Hf2GeSi3 (C2) was studied in PBEsol, where its near-Fermi-level density of states (DOS, window half-width ≈ 0.2 eV) equals 0.304 states/eV per atom.
A neutral Ga interstitial in In2Ga2Se3Te (R3m) (32-atom cell, from the pure elements) was studied in SevenNet-0+D3(BJ) (machine-learned potential), where its formation energy equals 0.41 eV.
Within EAM (force field), CuAl5 (Cmmm) (remark: without LO-TO splitting) is found to have a top zone-centre optical mode of 407 cm⁻¹.
Within PBE, the SnSi5(11-20) surface (No. 156) (4.0-Å-thick slab passivated with hydrogen) is found to have a computed E_g^dir of 2.068 eV.
The (111) surface of gold (Au) (No. 225) (d_slab = 9.4 Å) was studied in r2SCAN, where its near-Fermi-level density of states (DOS, window half-width ≈ 0.2 eV) equals 0.284 states/eV per atom.
A neutral Al vacancy (site 2 of 3) in Ga5Al3Se6S2 (P3m1) (48-atom cell) was studied in PBE+D3(BJ) (remark: doubtful: the moment doesn't fit the electron count, so bands are partly filled on this k-mesh), where its total spin moment per cell equals 0.625 μB and its largest local spin magnetic moment μ_spin equals 0.029 μB.
Within PBE, Al_{In}^{0} (site 2 of 2) in ordered In0.4Ga0.4Al0.2As (No. 8) (supercell size: 30 atoms, reference: pure elements) (remark: doubtful) is found to have a formation energy of -0.60 eV.
As measured, TlInS2 (P63/mmc) has a volume of 23.43 Å³/atom (diffraction). thallium indium sulfide (TlInS2) (No. 23) was studied in optB86b-vdW, where its V/N equals 25.5 Å3/atom.
YSc5N6 (No. 12) was studied in PET-OMat-S (machine-learned potential), where its V/N equals 12.1 Å3/atom.
A two-dimensional crystal of chromium oxide bromide (CrOBr) (No. 59) (1 layer thick) was studied in rev-vdW-DF2, where its magnetic moment per atom equals 1.00 μB/atom.
The (010) surface of RhWO2S2 (Cmmm) (8.0 Å film) was studied in PBEsol, where its avg. NN distance r_NN equals 2.102 Å, its film thickness (nucleus to nucleus) equals 7.534 Å and its shortest interatomic distance equals 2.034 Å.
ordered In0.25Ga0.75P0.25Sb0.75 (No. 160) was studied in PET-OMAD-S (machine-learned potential), where its E_form equals -0.12 eV/atom.